Simulation summary

| crystal | symmetry | system | theory | result | measured |
|---|---|---|---|---|---|
| rhombohedral SbAlSe$_2$Te | R3m | in the unit cell of SbScSe$_2$Te | PET-OMAD-S+D3(BJ) (machine-learned potential) | Voigt–Reuss–Hill shear modulus 18.53 GPa; Hill-averaged Young's modulus 47.83 GPa; c$_{11}$ 73.65 GPa; c$_{12}$ 30.30 GPa; c$_{13}$ 23.05 GPa; c$_{33}$ 50.65 GPa | - |
| monoclinic HfTaC$_2$ | Cm | - | PET-OMAD-S (machine-learned potential) | Voigt–Reuss–Hill shear modulus 168.0 GPa; Hill-averaged Young's modulus 417.2 GPa; Poisson's ratio ν$_H$ in the Hill approximation 0.242; isotropic aggregate V$_P$ 5.969 km/s; isotropic aggregate V$_S$ 3.484 km/s; Debye temperature Θ$_D$ from the average sound velocity 509.7 K | HfTaC2 (alloy, Fm-3m): Young's modulus 523.8 GPa |
| tetragonal barium aluminum tantalate | P4/mmm | - | MACE-MPA-0 (machine-learned potential) | Voigt–Reuss–Hill shear modulus 96.42 GPa; Hill-averaged Young's modulus 237.7 GPa; c$_{11}$ 284.6 GPa; c$_{12}$ 96.77 GPa; c$_{13}$ 100.2 GPa; c$_{33}$ 191.3 GPa | - |
| R8 Si | R-3 | - | DFT (LDA) | Voigt–Reuss–Hill shear modulus 68.26 GPa; Hill-averaged Young's modulus 163.3 GPa; c$_{11}$ 194.1 GPa; c$_{12}$ 43.85 GPa; c$_{13}$ 44.89 GPa; c$_{33}$ 155.1 GPa | Si (diamond cubic, Fd-3m): shear modulus 63.7 GPa (300 K, square root of c44(c11-c12)/2 from single-crystal constants); Si (diamond, Fd-3m): Young's modulus 169 GPa (298 K, in the (111) plane) |
| cubic SbIn | Pm-3m | in the unit cell of RhIn | MACE-MPA-0 (machine-learned potential) | Voigt–Reuss–Hill shear modulus 112.9 GPa; Hill-averaged Young's modulus 309.1 GPa; c$_{11}$ 500.5 GPa; c$_{12}$ 338.4 GPa; c$_{44}$ 141.0 GPa; Poisson's ratio ν$_H$ in the Hill approximation 0.369 | unstrained SbIn (F-43m): shear modulus 23 GPa (isotropic average), Poisson's ratio 0.298 (isotropic average of measured elastic constants); unstrained SbIn (zincblende, F-43m): Young's modulus 61.9 GPa (isotropic polycrystal average) |
| rock-salt titanium mononitride | - | - | SevenNet-l3i5 (machine-learned potential) | Voigt–Reuss–Hill shear modulus 140.2 GPa; Hill-averaged Young's modulus 362.3 GPa; c$_{11}$ 509.6 GPa; c$_{12}$ 180.5 GPa; c$_{44}$ 126.0 GPa; Poisson's ratio ν$_H$ in the Hill approximation 0.292 | shear modulus 173 GPa (Brillouin scattering), Young's modulus 440 GPa, C11 625 GPa (cubic), C12 171 GPa (cubic), C44 163 GPa (cubic), Poisson's ratio 0.22 |
| cubic cobalt | Fm-3m | - | CHGNet 0.3.0 (machine-learned potential) | Voigt–Reuss–Hill shear modulus 45.81 GPa; Hill-averaged Young's modulus 122.0 GPa; c$_{11}$ 146.2 GPa; c$_{12}$ 108.4 GPa; c$_{44}$ 81.58 GPa; Poisson's ratio ν$_H$ in the Hill approximation 0.332 | Young's modulus 199.7 GPa (β (fcc), 298 K), C11 225 GPa (298 K), C12 160 GPa (298 K), C44 92 GPa (298 K), Poisson's ratio 0.337 (β (fcc), 298 K); Co (P63/mmc): shear modulus 74.82 GPa (polycrystal, 298 K) |
| PbSi4Ge5 | R3m | - | PET-OMat-S (machine-learned potential) | Voigt–Reuss–Hill shear modulus 32.78 GPa; Hill-averaged Young's modulus 83.10 GPa; c$_{11}$ 107.7 GPa; c$_{12}$ 28.57 GPa; c$_{13}$ 41.03 GPa; c$_{33}$ 99.57 GPa | - |
| tetragonal Fe$_2$Pt$_3$Ni$_3$ | P-4m2 | - | MACE-MPA-0 (machine-learned potential) | Voigt–Reuss–Hill shear modulus 89.12 GPa; Hill-averaged Young's modulus 235.2 GPa; c$_{11}$ 288.1 GPa; c$_{12}$ 180.2 GPa; c$_{13}$ 174.6 GPa; c$_{33}$ 321.1 GPa | - |
| Al3NPAs | P3m1 | - | PET-OMat-S (machine-learned potential) | Voigt–Reuss–Hill shear modulus 37.44 GPa; Hill-averaged Young's modulus 98.38 GPa; c$_{11}$ 126.7 GPa; c$_{12}$ 62.10 GPa; c$_{13}$ 57.57 GPa; c$_{33}$ 198.0 GPa | - |
| rhombohedral ordered Cu$_3$P$_{1.5}$As$_{0.5}$ | R-3m | - | PET-OMat-S (machine-learned potential) | Voigt–Reuss–Hill shear modulus 23.37 GPa; Hill-averaged Young's modulus 64.85 GPa; c$_{11}$ 136.7 GPa; c$_{12}$ 89.72 GPa; c$_{13}$ 72.18 GPa; c$_{33}$ 127.7 GPa | - |
| rock-salt lead(II) telluride | Fm-3m | - | PET-MAD-S 1.6 (machine-learned potential) | Voigt–Reuss–Hill shear modulus 19.99 GPa; Hill-averaged Young's modulus 51.13 GPa; c$_{11}$ 104.4 GPa; c$_{12}$ 5.65 GPa; c$_{44}$ 9.76 GPa; Poisson's ratio ν$_H$ in the Hill approximation 0.279 | shear modulus 23.1 GPa, Young's modulus 58 GPa, C11 107.95 GPa (single crystal, 303.2 K), C12 7 GPa (single crystal, 300 K), C44 13.2 GPa (single crystal), Poisson's ratio 0.26 |
| tetragonal RuNiCuAl | P4mm | - | MACE-MPA-0 (machine-learned potential) | Voigt–Reuss–Hill shear modulus 65.20 GPa; Hill-averaged Young's modulus 174.5 GPa; c$_{11}$ 234.6 GPa; c$_{12}$ 131.3 GPa; c$_{13}$ 169.3 GPa; c$_{33}$ 209.7 GPa | - |
| α-germanium | - | - | GFN1-xTB (tight binding) | Voigt–Reuss–Hill shear modulus 34.38 GPa; Hill-averaged Young's modulus 88.54 GPa; c$_{11}$ 105.8 GPa; c$_{12}$ 51.44 GPa; c$_{44}$ 40.23 GPa; Poisson's ratio ν$_H$ in the Hill approximation 0.288 | shear modulus 54.8 GPa, Young's modulus 130 GPa, C11 129.2 GPa (single crystal, 273 K, high purity), C12 47.9 GPa (diamond, single crystal), C44 67.1 GPa (diamond structure), Poisson's ratio 0.278 (diamond cubic, 125 to 375 K) |
| Ge3Si3N8 | R-3m | - | PET-OMAD-S (machine-learned potential) | Voigt–Reuss–Hill shear modulus 207.3 GPa; Hill-averaged Young's modulus 494.5 GPa; c$_{11}$ 585.1 GPa; c$_{12}$ 131.2 GPa; c$_{13}$ 88.76 GPa; c$_{33}$ 625.8 GPa | - |
| γ-CuBr | F-43m | - | GFN1-xTB (tight binding) | Voigt–Reuss–Hill shear modulus 11.70 GPa; Hill-averaged Young's modulus 32.62 GPa; c$_{11}$ 60.09 GPa; c$_{12}$ 46.53 GPa; c$_{44}$ 16.87 GPa | C11 43.5 GPa, C12 34.9 GPa, C44 14.7 GPa |